DFT (r2SCAN) gives Bi2SbAu3F18 (Immm) an electronic DOS in a window of about ±0.4 eV centered on the Fermi energy of 0.207 states/eV per atom.
DFT-PBEsol predicts that Ir2Rh7 (P-31m) has an electronic DOS in a window of about ±0.4 eV centered on the Fermi energy of 1.237 states/eV per atom.
DFT-PBEsol gives NiBiTe (Pmn2_1) an electronic DOS in a window of about ±0.4 eV centered on the Fermi energy of 0.524 states/eV per atom.
DFT (r2SCAN) predicts that FeIrMnAl (F-43m) has an electronic DOS in a window of about ±0.4 eV centered on the Fermi energy of 0.667 states/eV per atom, a spin polarisation near the Fermi level of -52.39 %, a maximum spin magnetic moment on a single atom of 3.618 Bohr magnetons and a local orbital moment on the most magnetic species of 0.052 Bohr magnetons.
DFT-PBEsol predicts that Co replacing Rh (next to 8 Al and 6 Rh) in Rh4CuAl3 (Pmmm) (on 1 of 16 sublattice sites) has an electronic DOS in a window of about ±0.4 eV centered on the Fermi energy of 0.424 states/eV per atom.
BEEF-vdW gives V2WNi (P4/mmm) an electronic DOS in a window of about ±0.4 eV centered on the Fermi energy of 1.211 states/eV per atom.
N12 gives an ultrathin sheet of AlGeTe3 an electronic DOS in a window of about ±0.4 eV centered on the Fermi energy of 0.435 states/eV per atom.
hybrid DFT (HSE06) gives a neutral vacant Ta site (site 1 of 3) in Ta5WMo6 (Immm) (24-atom simulation cell) an electronic DOS in a window of about ±0.4 eV centered on the Fermi energy of 0.582 states/eV per atom.
HISS predicts that MnCoGe (P63/mmc) has an electronic DOS in a window of about ±0.4 eV centered on the Fermi energy of 0.236 states/eV per atom, a spin polarisation near the Fermi level of -19.81 % and a maximum spin magnetic moment on a single atom of 3.900 Bohr magnetons. In the lab, MnCoGe (P63/mmc) shows an ordered moment of 2.4 μB (hexagonal Ni2In-type, for Mn, NMR).
optB86b-vdW gives a neutral vacant Cu site in HfAuCu4 (F-43m) (24-atom simulation cell) an electronic DOS in a window of about ±0.4 eV centered on the Fermi energy of 0.415 states/eV per atom.
DFT-PBEsol gives a neutral Nb antisite on the Ta site (site 3 of 3) in TiTa3Nb2C3 (P3m1) (36-atom simulation cell) an electronic DOS in a window of about ±0.4 eV centered on the Fermi energy of 0.540 states/eV per atom.
HSEsol predicts that substitutional Sb in cobalt (Co) (Fm-3m) (on 1 of 27 sublattice sites) has an electronic DOS in a window of about ±0.4 eV centered on the Fermi energy of 0.414 states/eV per atom, a spin polarisation near the Fermi level of -39.68 %, a total magnetization of the cell of 48.81 Bohr magnetons and a maximum spin magnetic moment on a single atom of 2.009 Bohr magnetons.